{"formula": "LiScSeTe", "sg": "R3m", "xc": "r2SCAN", "hole effective mass mh* harmonically averaged over directions [m_e]": 0.368}
{"formula": "YCoF6", "sg": "R-3", "xc": "LDA", "net spin moment [Bohr magnetons per atom]": 0.50}
{"formula": "Pt3Si2", "sg": "R-3m", "xc": "LDA", "density of states within about 0.2 eV of the Fermi energy [states/eV per atom]": 0.524}
{"formula": "HfN4Nb2Ta", "sg": "P3m1", "xc": "r2SCAN", "density ρ [g cm⁻³]": 11.50, "average nearest-neighbor distance [Å]": 2.208, "a-axis lattice constant [Å]": 2.998, "lattice parameter c [Å]": 11.15, "average distance from the Ta site to its 6 nearest neighbors [Å]": 2.202}
{"formula": "GeNbNi", "sg": "P4/nmm", "xc": "PET-OMat-S (machine-learned potential)", "C44 [GPa]": 80.50, "Poisson's ratio (Voigt–Reuss–Hill average)": 0.301, "vL (polycrystal) [km s⁻¹]": 5.883, "transverse wave speed cT in a polycrystalline solid [km s⁻¹]": 3.139, "θD from elastic constants [K]": 427.7}
{"formula": "fluorite-type strontium dichloride", "xc": "r2SCAN", "calculated energy band gap [eV]": 5.93, "measured": "band gap = 7.5 eV (Cl K and L2)"}
{"formula": "ordered Sn0.2Si0.8C", "sg": "R3m", "xc": "PET-OMat-S+D3(BJ) (machine-learned potential)", "ΔEf [eV per atom]": 0.00}
{"formula": "SrScIn", "sg": "P4/nmm", "xc": "PBEsol", "minimum optical phonon frequency ω_min at the Γ point (imaginary modes negative) [cm⁻¹]": 83.09}
{"formula": "S4Se2Sn2Zr", "sg": "P3m1", "case": "uniaxial strain ε = +3% along [11-20]", "xc": "rVV10", "volume [Å^3/atom]": 24.8}
{"formula": "Cl4Cs2Yb", "sg": "I4/mmm", "case": "at 4.5 GPa", "xc": "LDA", "volume [Å^3/atom]": 28.2}
{"formula": "Ta3W2", "sg": "C2/m", "xc": "HSE06", "ΔEf [eV per atom]": -0.06}
{"formula": "CNVZr", "sg": "R3m", "xc": "PBEsol", "volume [Å^3/atom]": 10.4}
{"formula": "LiRbTe2Zn", "sg": "P3m1", "xc": "MVS", "hole effective mass mh* harmonically averaged over directions [m_e]": 0.611}
{"formula": "S2SnZn", "sg": "Pmc2_1", "xc": "rev-vdW-DF2", "ΔEf [eV per atom]": -0.58}
{"formula": "AgGa3Li2O6", "sg": "C2/m", "xc": "HSE06", "remark": "doubtful: the cell and its end members may not have kept one structure", "mixing energy relative to AgGaO2 and LiGaO2 in the R-3m structure [meV atom⁻¹]": 141.6}
{"formula": "Zr3B4", "sg": "Immm", "xc": "rSCAN", "density of states within about 0.2 eV of the Fermi energy [states/eV per atom]": 0.443}